Computed values

Formula, Symmetry, Case, experiment, Functional, Remark, Result
BiNbO4, "Cmc2_1, No. 36", "ε = +2.25% along [010], all other strain components zero", unstrained BiNbO4 (phase not stated): band gap 2.6 eV, HISS, -, calculated band gap 4.30 eV
cubic CaF2, -, uniaxial strain ∥ [110]: +0.75%, unstrained CaF2 (Fm-3m): smallest direct gap 12.1 eV (far-UV reflectance), DFT-HSE06, -, calculated smallest direct gap 9.683 eV
Ag3BiS2Te2, "C2, No. 5", -, -, DFT-r2SCAN, -, mean distance from the Bi site to its 2 nearest neighbours 2.598 Å
CsYTe2, "R3m, No. 160", -, -, revTPSS, -, calculated smallest direct gap 1.968 eV
AgGaPH, P3m1, -, -, rMS-RPBEl, doubtful, mean electron effective mass 0.32 m_e
CaCu4In, "F-43m, No. 216", -, -, WC, -, density of states within about 0.2 eV of the Fermi level 0.467 states/eV per atom
Al3PAs2, "Imm2, No. 44", -, -, GFN1-xTB (tight binding), -, elastic Debye temperature 367.1 K
W3Nb2MoRu3Ni3, "P-1, No. 2", -, -, DFT-r2SCAN, -, volume 14.2 Å³/atom
Au3Cu5, "Cmmm, No. 65", "+2.4% biaxial strain parallel to (001), zero out-of-plane strain", -, DFT (LDA), -, density of states within about 0.2 eV of the Fermi level 0.297 states/eV per atom
AgSbSn2, P4/mmm, -, -, r2SCAN+rVV10+SOC, -, density of states within about 0.2 eV of the Fermi level 0.522 states/eV per atom; mean Fermi velocity 9.207 10⁵ m/s
Zr5Cr, P4/mmm, -, -, AM05, -, net magnetic moment 0.36 μB/atom
LuRhF6, "R-3, No. 148", -, -, DFT-HSE06, doubtful: it relaxed to a cell whose proportions differ from the given one's by over 8%, elastic constant C13 11.95 GPa; elastic constant C33 56.29 GPa; elastic constant C44 32.76 GPa; Poisson's ratio (Hill average) -0.036; longitudinal speed of sound in a polycrystal 2.916 km/s; transverse speed of sound in a polycrystal 2.098 km/s
LuRuSn, "P4/nmm, No. 129", -, -, PET-OMat-S (machine-learned potential), -, bulk modulus 81 GPa
Ti6SnTe2, "P-62m, No. 189", -, -, DFT-r2SCAN, -, density 6.439 g/cm³; mean distance to the nearest neighbour 2.747 Å; lattice constant a 7.210 Å; lattice constant c 3.787 Å; mean distance from the Sn site to its 6 nearest neighbours 2.660 Å
KAuSe2, "P4/mbm, No. 127", -, -, DSH, -, calculated band gap 1.97 eV
LaAu2Zn3, "P6/mmm, No. 191", -, -, rev-vdW-DF2, doubtful: it includes the strain energy of another functional's geometry, formation energy -0.51 eV/atom